Calculated properties

Within WC, orthorhombic Zr$_2$PtSi$_2$ [Immm] is found to have a density of states within about 0.4 eV of the Fermi energy of 0.558 states/eV per atom.

Within PET-OMat-S+D3(BJ) (machine-learned potential), tetragonal Bi$_3$S$_3$O$_2$ [I4/mmm] (+0.8% (001) biaxial strain) is found to have a lowest zone-center optical phonon frequency (negative if imaginary) of 12.06 cm⁻¹.

27R-silicon carbide (-0.8% (0001) biaxial strain) was studied in GFN1-xTB (tight binding), where its computed direct band gap equals 3.053 eV. When unstrained SiC (3C, F-43m) is measured, the smallest direct gap is 5.8 eV (X5v-X1c critical point transition, assigned with band calculation, reflectivity).

Within PET-OMat-S (machine-learned potential), orthorhombic V$_4$WRu [Cmmm] (remark: without LO-TO splitting) is found to have a highest phonon wavenumber at q = 0 (without LO–TO splitting) of 325 cm⁻¹.

tetragonal BaMgIn$_3$ [I$\bar{4}$m2] was studied in AM05, where its density of states within about 0.2 eV of the Fermi energy equals 0.325 states/eV per atom.

trigonal RbScMnCl$_6$ [P312] was studied in r²SCAN+rVV10, where its volume per atom equals 29 Å^3/atom.

Within PET-MAD-S 1.6+D3(BJ) (machine-learned potential), tetragonal Cs$_2$SrH$_4$ [I4/mmm] is found to have a ΔE$_f$ of -0.4 eV atom⁻¹.

trigonal SrMgCu$_2$Zn$_2$ [P$\bar{3}$m1] was studied in HISS, where its density of states within about 0.2 eV of the Fermi energy equals 0.389 states/eV per atom.

Within DFT-PBEsol, tetragonal silver zinc phosphate [I$\bar{4}$] is found to have an elastic modulus C$_{33}$ of 53.30 GPa, an elastic modulus C$_{44}$ of 24.12 GPa, a Poisson's ratio (Hill) of 0.348, a longitudinal sound speed in the polycrystalline material of 4.186 km s⁻¹, a transverse sound velocity v$_t$ of the polycrystalline aggregate of 2.023 km s⁻¹ and a Debye temperature derived from elastic moduli of 284.4 K.

rhombohedral ZrSn$_2$S$_6$ [R$\bar{3}$] was studied in MACE-MPA-0+D3(BJ) (machine-learned potential), where its ΔE$_f$ equals -0.9 eV atom⁻¹.

hexagonal Pd$_2$AsTe [P$\bar{6}$m2] was studied in DFT-r2SCAN, where its room-temperature resistivity equals 38 μΩ-cm.

rhombohedral KInC$_2$O$_6$ [R$\bar{3}$] (-0.8% (0001) biaxial strain) was studied in DFT-PBEsol, where its total (electronic + ionic) dielectric constant equals 7.

Within DFT-HSE06, rhombohedral BaMgAu$_2$ [R$\bar{3}$m] is found to have a bulk modulus of 43 GPa.

tetragonal ordered Si$_{2.5}$Ge$_{0.5}$C$_2$ [I$\bar{4}$m2] was studied in r²SCAN+rVV10, where its density of states within about 0.2 eV of the Fermi energy equals 0.139 states/eV per atom.

Within optB88-vdW, cubic CaMgAgY [F$\bar{4}$3m] is found to have a volume per atom of 25 Å^3/atom.

tetragonal Li$_2$Pd$_3$Zn [P4/mmm] was studied in DFT-HSE06, where its bulk modulus equals 91 GPa.

tetragonal barium indate [P4/mmm] was studied in DFT-r2SCAN (remark: without LO-TO splitting), where its highest phonon wavenumber at q = 0 (without LO–TO splitting) equals 713 cm⁻¹.

1T-tin diselenide [P$\bar{3}$m1] (+3% (0001) biaxial strain) was studied in r²SCAN+D3(BJ), where its volume per atom equals 27 Å^3/atom. Experimentally, unstrained SnSe2 (P-3m1) has a volume of 25.64 Å³/atom (diffraction).

ScMoN3 [Ama2] (+3% biaxial strain in the (100) plane) was studied in rMS-RPBEl, where its E(ε) − E(0) equals 10.15 meV/atom and its average in-plane normal stress (+ tensile, − compressive) equals 3.930 GPa.

TaRu5Si4 [P4/mmm] was studied in DFT-r2SCAN, where its density equals 10.20 g/cm3, its average nearest-neighbor distance equals 2.512 angstrom, its length of lattice vector a equals 2.908 angstrom, its c equals 15.37 angstrom and its mean distance between the tantalum site and the 14 closest atoms equals 2.896 angstrom.

tetragonal ordered Cd$_{0.5}$Zn$_{0.5}$Se [P$\bar{4}$m2] (-2% (001) biaxial strain) was studied in DFT-r2SCAN, where its length of lattice vector a equals 4.065 angstrom, its c equals 6.117 angstrom, its density equals 5.516 g/cm3, its average nearest-neighbor distance equals 2.503 angstrom, its shortest Se nearest-neighbour distance equals 2.459 angstrom and its largest Se–ligand distance in the first coordination shell equals 2.634 angstrom.

rhombohedral CdY$_2$SiO$_6$ [R$\bar{3}$] (lattice parameters set to CdLa$_2$SiO$_6$ values) was studied in sX-LDA, where its computed direct band gap equals 4.852 eV.

tetragonal Ta$_3$In [P4/mmm] was studied in r²SCAN+SOC, where its density of states within about 0.2 eV of the Fermi energy equals 0.561 states/eV per atom and its Fermi-surface average of v$_F$ equals 3.647 10⁵ m/s.

Within DFT-PBEsol, SrSnF6 [R-3m] (remark: doubtful) is found to have a hole effective mass m$_h$* harmonically averaged over directions of 2.724 m0.